Formula & Space group & System & experiment & Theory & Remark & Result \\
\hline
ordered Ba$_{0.2}$Ca$_{0.8}$Te & C2/m & -1.5% biaxial strain in the (001) plane & - & DFT-PBEsol & - & unit-cell edge length a 14.84 angstrom; cell parameter along the b axis 4.472 angstrom; cell length c 11.26 angstrom; D$_{calc}$ 4.774 g/cm3; avg. NN distance r$_{NN}$ 3.140 angstrom; minimum distance from Ba to its nearest neighbors 3.341 angstrom \\
Sc$_{2}$AlSiGe & Imm2 & - & - & DFT-HSE06 & - & incompressibility 99 GPa \\
ordered CsSnCl$_{2.5}$I$_{0.5}$ & Amm2 & +2% biaxial strain in the (001) plane & - & mBEEF & - & strain energy E$_{s}$ 4.021 meV per atom; average in-plane stress (tensile positive) 0.808 GPa \\
AgNiSn & P4/nmm & - & - & WC & doubtful: it includes the strain energy of another functional's geometry & E$_{f}$ -0.05 eV atom⁻¹ \\
NbMn & Pm$\bar{3}$m & - & - & DFT-r2SCAN & - & D$_{calc}$ 8.639 g/cm3; avg. NN distance r$_{NN}$ 2.643 angstrom; unit-cell edge length a 3.052 angstrom; ⟨d$_{NN}$⟩ (Nb site, 8-fold coordination) 2.643 angstrom \\
Cu$_{4}$ZrS$_{4}$ & I$\bar{4}$2m & +0.8% biaxial strain in the (110) plane & - & DFT-PBEsol & - & strain energy E$_{s}$ 1.096 meV per atom; average in-plane stress (tensile positive) 1.218 GPa \\
In$_{2}$Al$_{5}$P$_{7}$ & I$\bar{4}$m2 & - & - & DFT-r2SCAN & without LO-TO splitting & maximum zone-center phonon frequency (no LO-TO splitting) 467 cm^-1 \\
ordered Au$_{2}$AgZn$_{0.5}$Cd$_{0.5}$ & I4/mmm & +3% uniaxial strain along [110] & - & PET-MAD-S 1.6 (machine-learned potential) & without LO-TO splitting & maximum zone-center phonon frequency (no LO-TO splitting) 155 cm^-1 \\
CaZn$_{2}$La & Fm$\bar{3}$m & - & - & DFT-PBEsol & - & calculated E$_{gap}$ 0.00 eV \\
Ba$_{2}$ZnSi & R3m & - & - & DFT-r2SCAN & - & E$_{f}$ -0.37 eV atom⁻¹ \\
BaCO3 & R3m & +0.5% biaxial strain in the (0001) plane & unstrained BaCO3 (Pnma): volume 15.22 Å³/atom (diffraction) & WC & - & average volume per atom 14.7 Å^3/atom \\
Ti$_{4}$IrAu & P4/mmm & - & - & DFT (LDA) & - & E$_{f}$ -0.54 eV atom⁻¹ \\